First-principles data

formula & space group & case & theory & remark & result & measured \\
\hline
tetragonal TiZrSi & I4/mmm & biaxially strained by +2.4% in the (001) plane & PBEsol & without LO-TO splitting & highest zone-center phonon 340 cm⁻¹ & - \\
trigonal ordered In0.5Al0.5N & P3m1 & uniaxially strained by +1.5% along [0001] & PET-MAD-S 1.6 (machine-learned potential) & - & volume 13.0 Å³ per atom & - \\
monoclinic ordered La2S2Te0.5Se0.5 & C2/m & - & PET-OMAD-S (machine-learned potential) & - & volume 33.9 Å³ per atom & - \\
monoclinic Al4NbTi3 & C2 & - & r2SCAN & doubtful & phonon-limited resistivity at 300 K 132.8 μΩ cm & - \\
tetragonal V2PtSi2 & P4/mbm & - & LDA (VWN) & - & density of states within about 0.2 eV of the Fermi level 0.828 states/eV per atom & - \\
tetragonal MoVN & P4/nmm & - & SevenNet-0 (machine-learned potential) & without LO-TO splitting & highest zone-center phonon 399 cm⁻¹ & - \\
Sr4Y3Sc5O16 & Pm & - & PBEsol & - & bulk modulus 140 GPa & - \\
rhombohedral LiLaSTe & R-3m & biaxially strained by -0.75% in the (10-10) plane & LDA & - & calculated smallest direct gap 2.325 eV & - \\
trigonal SnRu3Sc2 & P-3m1 & - & PET-OMat-S (machine-learned potential) & - & formation energy -0.48 eV per atom & - \\
tetragonal Nb3Ta2Ti & P4/mmm & - & CHGNet 0.3.0 (machine-learned potential) & - & lowest optical phonon at the zone centre (negative if imaginary) 36.51 cm⁻¹ & - \\
tetragonal Sn3Ba4O10 & I4/mmm & - & rigid-ion Morse (force field) & without LO-TO splitting & highest zone-center phonon 672 cm⁻¹ & - \\
cubic AuSrBaP & F-43m & - & WC & - & calculated band gap 0.56 eV & - \\
trigonal Ni2Pt7 & P-31m & biaxially strained by +0.8% in the (11-20) plane & HSE12s & - & magnetic moment 0.62 μB per atom & - \\
cubic InCoFeTi & F-43m & - & PET-OMAD-S (machine-learned potential) & - & longitudinal speed of sound in a polycrystal 5.931 km/s; transverse speed of sound in a polycrystal 3.237 km/s; elastic Debye temperature 453.4 K & - \\
HgZn4Se3Te2 & R3m & - & Stillinger-Weber (force field) & - & shear modulus (Hill average) 25.39 GPa; Young's modulus (Hill average) 67.71 GPa; elastic constant C11 115.1 GPa; elastic constant C12 55.80 GPa; elastic constant C13 44.62 GPa; elastic constant C33 94.40 GPa & - \\
orthorhombic Al3GaYN5 & Imm2 & biaxially strained by +1% in the (100) plane & r2SCAN & without LO-TO splitting & highest zone-center phonon 787 cm⁻¹ & - \\
tetragonal GaZnPd4Sc2 & P4/mmm & - & MACE-MPA-0 (machine-learned potential) & - & lowest optical phonon at the zone centre (negative if imaginary) 37.11 cm⁻¹ & - \\
monoclinic Hg2Cd4S3TeSe2 & Cm & biaxially strained by -3.6% in the (001) plane & HSE06 & - & calculated smallest direct gap 0.547 eV & - \\
monoclinic ordered Cd0.5Hg0.5Se0.25S0.5Te0.25 & Pm & - & PBEsol & - & volume 28.0 Å³ per atom & - \\
rhombohedral Ge3Sc2SeTe5 & R3m & - & rVV10 & - & bulk modulus 32 GPa & - \\
tetragonal Cu2Ti3 & I4/mmm & - & optPBE-vdW & - & formation energy -0.08 eV per atom & - \\
monoclinic Na3Fr2Br2Cl3 & Cm & - & r2SCAN & - & mean distance from Br to its 2 nearest neighbours 2.898 Å; mean distance from Cl to its 2 nearest neighbours 2.812 Å & - \\
Na2MgCl4 & Cmmm & - & r2SCAN & - & density 2.093 g/cm³; mean distance to the nearest neighbour 2.593 Å; lattice constant a 8.028 Å; lattice constant b 11.10 Å; lattice constant c 3.778 Å; mean distance from Na to its 6 nearest neighbours 2.776 Å & - \\
trigonal MoZr2Se3Te3 & P3m1 & - & rVV10 & - & density 6.184 g/cm³; mean distance to the nearest neighbour 2.765 Å; lattice constant a 3.778 Å; lattice constant c 19.51 Å; mean distance from the Mo site to its 6 nearest neighbours 2.803 Å & - \\
chalcopyrite MgSiP2 & - & -2.25% [001] uniaxial strain, lateral dimensions fixed & HSE06 & - & calculated smallest direct gap 1.864 eV & unstrained MgSiP2 (chalcopyrite, I-42d): band gap 2.03 eV \\
orthorhombic IrCoGe2 & Pmn21 & - & r2SCAN & - & longest distance from Ir to its first shell of neighbours 3.095 Å & - \\
tetragonal MoBaO4 & I41/amd & - & PBEsol & - & volume 18.7 Å³ per atom & MoBaO4 (I41/a): volume 16.67 Å³/atom (298 K, diffraction) \\
tetragonal GaPt2Mn & P4/mmm & - & PBEsol+SOC & not the ground state & density of states within about 0.2 eV of the Fermi level 0.310 states/eV per atom; largest spin moment on one atom 3.690 μB; largest orbital moment on one atom, in size 0.042 μB & - \\
CoGa2Se4 & I-42m & -1.5% biaxial strain in the (001) plane & r2SCAN+rVV10 & - & largest spin moment on one atom 2.366 μB; energy relative to the unstrained cell 2.893 meV/atom; mean in-plane stress, positive in tension -1.356 GPa & - \\
monoclinic ordered Sr0.5Ca0.5InSn4 & C2/m & - & r2SCAN & - & formation energy -0.24 eV per atom & - \\
orthorhombic Cu3Ni2Hf & Cmmm & - & vdW-DF2 & - & density of states within about 0.4 eV of the Fermi level 0.619 states/eV per atom & - \\
rhombohedral Al5Mo & R-3c & - & HSE06 & doubtful: it includes the strain energy of another functional's geometry & formation energy -0.27 eV per atom & - \\